Computed values

CdCu2 Laves phase (P6_3/mmc) / DFT (r2SCAN) / E_f: 0.0 eV/atom [experiment: CdCu2 (MgZn2 type (C14), P63/mmc): formation enthalpy = -0.022 eV/atom (298 K)]
monoclinic IrGa4Mg3Ag8F28 (Pm) / DFT (r2SCAN) / mean atomic volume: 13 Å³ per atom
chalcopyrite CuBS2, (110) surface / r²SCAN+rVV10 / depth of the conduction band minimum below the vacuum level in semilocal DFT: 3.43 eV / ionisation energy I at the semilocal level: 5.33 eV
rhombohedral CrSc3O6 (R-3), neutral O vacancy (VO) / DFT (r2SCAN) / vacancy-induced change in total magnetic moment: 0.00 μB
orthorhombic CdCa2As2 (Cmc2_1), (130) surface / r²SCAN+rVV10 / E_surf: 0.8 J/m^2
chalcopyrite zinc germanium diphosphide (I-42d), pair: Ge Zn / PET-MAD scaled to r²SCAN, in a cluster expansion on structures that the potential relaxed and DFT didn't / DFT-scaled disordering temperature from a machine-learning potential's cluster expansion: 1910 K / onset temperature of the fully disordered phase (DFT-scaled ML-potential cluster expansion): 2010 K / antisite fraction at 1000 K (MLIP cluster expansion scaled to DFT): 0.0 % / ordering energy from an MLIP-based cluster expansion, scaled to DFT: 99 meV/atom
CaAg2Zn3 (Cmmm) / DFT (r2SCAN) / magnetization M: 0.0 μB/atom
RbCuPdSe5 (P21/m) / r²SCAN+rVV10 / crystal density: 5.39 g/cm3 / E_compound − E_competing phases: -15 meV/atom / cohesive energy E_c: 3.36 eV/atom
rhombohedral Sc2SiTe (R-3m) / DFT (r2SCAN) / E_f: -1.1 eV/atom
trigonal CuNiSb2 (P-3m1) / DFT (r2SCAN) / average energy of a set of vacancies: 0.83 eV
A-neodymium sesquioxide / DFT (r2SCAN) / mean atomic volume: 15 Å³ per atom [experiment: Nd2O3 (P321): volume = 15.35 Å³/atom (diffraction)]
trigonal SbAs2TeSe2 (P-3m1) / r²SCAN+D4 / mean atomic volume: 26 Å³ per atom
2H-barium nickel trioxide (P6_3/mmc) / hybrid DFT (HSE06) / calculated minimum direct band gap: 3.25 eV / calculated E_gap with SO coupling: 3.24 eV
triclinic AgP15 (P-1), C-on-P substitution (CP) / the study of a defect (r²SCAN+rVV10, along one configuration coordinate) / defect emission linewidth (FWHM) at T = 300 K: 0.23 eV / Huang-Rhys factor of the defect: 4.7
tetragonal Ga2GeSe (I-42d) / DFT (r2SCAN) / m*_DOS,e: 0.06 m₀ / hole DOS mass: 2.12 m₀ / minimum interband spacing to the next-higher band over near-edge electron states: 0.91 eV / effective electron mass m_n* in the direction of lowest mass: 0.06 m₀ / electron effective mass in the heaviest direction: 0.06 m₀ / absolute CBM offset between spin channels: 0.00 eV
CaCd2P2 (P-3m1) / hybrid DFT (HSE06) / calculated E_gap: 1.6 eV [experiment: band gap = 1.58 eV (powder, photoluminescence)]
orthorhombic HgCsSbSe3 (Cmc2_1), (130) surface / DFT (r2SCAN) / E_surf: 0.1 J/m^2
minium (trilead tetraoxide), interstitial Zn atom (Zn_i) / the study of a defect (r²SCAN, against HSE06's band edges) / energy of formation of the defect with the Fermi energy at the gap centre, in the growth limit that favours it: 2.01 eV / interstitial formation energy at mid-gap (elemental reference): -0.59 eV
MgNi4O8 (R-3m), (01-15) surface / r²SCAN+U (remark: may be polar) / E_surf: 1.1 J/m^2
monoclinic gallium sesquitelluride (Cc), (110) surface / DFT (r2SCAN) (remark: may be polar) / E_surf: 0.4 J/m^2
tetragonal MgSc2Th (P4/mmm) / DFT (r2SCAN) / elongation ratio of the Wulff shape: 1 / Wulff shape flatness: 1.16 / percentage area of the main crystallographic form in the equilibrium habit: 42 % / average surface energy γ_avg of the Wulff particle: 1.15 J/m^2 / 5 nm particle formation energy: 0.215 eV/atom / sphericity of the Wulff shape: 0.94
tetragonal CoBiC3O3 (I4_1/amd), Pd-on-Co substitution (PdCo) / the study of a defect (r²SCAN+rVV10, against HSE06's band edges) / energy of formation of the defect with the Fermi energy at the gap centre, in the growth limit that favours it: 2.70 eV
monoclinic V3Sb4 (C2/m) / DFT (r2SCAN) / E_f: -0.1 eV/atom
orthorhombic bismuth tungsten oxide (Aea2) / r²SCAN+rVV10 / magnetization M: 0.0 μB/atom
orthorhombic ZrY2O5 (Pnma) / HSEsol / calculated E_gap: 4.7 eV
hexagonal Hf5Ge3 (P6_3/mcm) / DFT (PBEsol) / crystal density: 12.41 g/cm3 / E_compound − E_competing phases: 2 meV/atom / electronic density of states at the Fermi level N(E_F): 0.39 per eV per atom
tetragonal Ga2Ta3 (P4/mbm), (111) surface / DFT (r2SCAN) / E_vac − E_F: 4.4 eV
monoclinic HfYF7 (P2_1) / G0W0 from r²SCAN, before the exciton / calculated G0W0 band gap without excitonic effects: 11.70 eV
rhombohedral gallium germanium telluride (R-3m) / r²SCAN+D4 / calculated minimum direct band gap: 0.56 eV
tetragonal Sn3AuSr (I4mm), (110) surface / DFT (r2SCAN) / E_surf: 0.5 J/m^2
monoclinic Ir2Bi5O12 (C2/m), (10-1) surface / RPBE / RPBE-calculated hydrogen adsorption energy ΔE_H*: -0.90 eV
tetragonal InReTi2 (P4/mmm) / DFT (r2SCAN) / crystal density: 9.77 g/cm3 / E_compound − E_competing phases: -17 meV/atom / cohesive energy E_c: 5.24 eV/atom / electronic density of states at the Fermi level N(E_F): 0.36 per eV per atom